First-principles data

Cs₂MgI₂Cl₂ (I4/mmm) / HSE06 / theoretical band gap: 4.50 eV
chalcopyrite zinc silicon diphosphide (I4̄2d) / HSE06 / theoretical band gap: 2.03 eV [measured: band gap 2.1 eV (chalcopyrite, earlier experiments on single crystals)]
MgIn₂ZrN₄ (I4̄2m) / r2SCAN+D3(BJ)-ATM / theoretical band gap: 1.77 eV
KAu2PSe4 (I222), at 1.5 GPa / HSE06 / theoretical band gap: 1.56 eV
antifluorite dipotassium monosulfide, +3% strain applied along the [111] axis / GW (G₀W₀@LDA) / theoretical band gap: 4.06 eV
Ta₃TiCN₃ (P4mm) / r2SCAN+SOC / theoretical band gap: 0.00 eV
MgCdZn2Te4 (R3m) / DSH / theoretical band gap: 2.40 eV
magnesium germanium diphosphide (I4̄2d) / LDA / theoretical band gap: 1.26 eV [measured: MgGeP2 (sphalerite, F-43m): band gap 2.0 eV]
Ca₂HgZnS₄ (R3m) / HSE06 / theoretical band gap: 1.99 eV
Mo2P3 (P-6m2) / HISS / theoretical band gap: 0.00 eV
Pb₃Sn₂SeTe₄ (I4mm), under 1.5 GPa pressure / r2SCAN / theoretical band gap: 0.25 eV
Ca3Lu4O9 (R32) / r2SCAN+D3(BJ)-ATM / theoretical band gap: 3.94 eV
CsLi₅Bi₂ (P3m1) / HSE06 / theoretical band gap: 0.30 eV
Ti₄NiAu (P4/mmm) / PBEsol+SOC / theoretical band gap: 0.00 eV
TaRuRhGa (F4̄3m), in the ZrRuRhGa lattice / r2SCAN / theoretical band gap: 0.00 eV
W₂Al (P3̄m1) / BEEF-vdW / theoretical band gap: 0.00 eV
vacancy-ordered double perovskite cesium hexaiodoplatinate(IV) / LDA / theoretical band gap: 0.57 eV [measured: optical gap 1.3 eV (powder, UV-vis-NIR with integrating sphere)]
LaGaSe₂ (P2₁), under 4 GPa pressure / TASK / theoretical band gap: 1.08 eV
Mg₂Cd₄ZnSe₇ (R3m) / HSE12s / theoretical band gap: 1.98 eV
BeCu2SiS4 (I-42m) / DD-r2SCANH / theoretical band gap: 2.93 eV
IrIn6 (P4/mmm), -3% biaxial strain in the (001) plane, other dimensions held / HSE06 / theoretical band gap: 0.00 eV
Ti₃WC₂As₂ (P3m1) / rSCAN / theoretical band gap: 0.00 eV
CdI2-type hafnium(IV) selenide, under 6 GPa pressure / SCAN+rVV10 (remark: doubtful: the gap is so narrow that the bands may be crossed or inverted) / theoretical band gap: 0.08 eV [measured: HfSe2 (P-3m1): band gap 1.13 eV (n-type)]
ZnInGaTe₂S₂ (P1) / GW (G₀W₀@r2SCAN) / theoretical band gap: 2.21 eV